V5Ge3 (space group I4/mcm) by r2SCAN -> volume 13.8 Å3/atom [observed: V5Ge3 (P63/mcm): volume = 14.23 Å³/atom (diffraction)]
Ca3GeSi2O9 (space group P-1) by HSE06 -> volume 13.7 Å3/atom
Hf7MoP16O56 (space group P1) by r2SCAN -> volume 14.6 Å3/atom
PbCd16Zn15Se32 (space group I-4m2) by HSE06 -> volume 26.4 Å3/atom
CaAs2P (space group P-1) by r2SCAN+rVV10 -> volume 22.0 Å3/atom
ilmenite-type ZnGeO3 (space group R-3) by PBE0 -> volume 9.9 Å3/atom
ZrSc2N2 (space group Immm) by r2SCAN -> volume 14.2 Å3/atom
SbAsSe3 (space group P21/c) by HSE06+D3 -> volume 25.0 Å3/atom
Sn2Hg3Ag4Se9 (space group P1) by HSE06+D3 -> volume 26.4 Å3/atom
Mg16Co15InGe16 (space group I-42m) by r2SCAN -> volume 15.7 Å3/atom
InNi4Sb12 (space group Im-3) by r2SCAN+rVV10 -> volume 23.0 Å3/atom
Fe3CuN (space group Pm-3m) by r2SCAN -> volume 10.8 Å3/atom
BiAgGeTe3 (space group Imm2) by r2SCAN+rVV10 -> volume 28.3 Å3/atom
ordered PbTe0.5Se0.5 (space group R-3m) by r2SCAN -> volume 32.1 Å3/atom
Ba2NiRh (space group R3m) by r2SCAN+rVV10 -> volume 33.0 Å3/atom
Sc2OsGa (space group P4/mmm) by r2SCAN -> volume 17.6 Å3/atom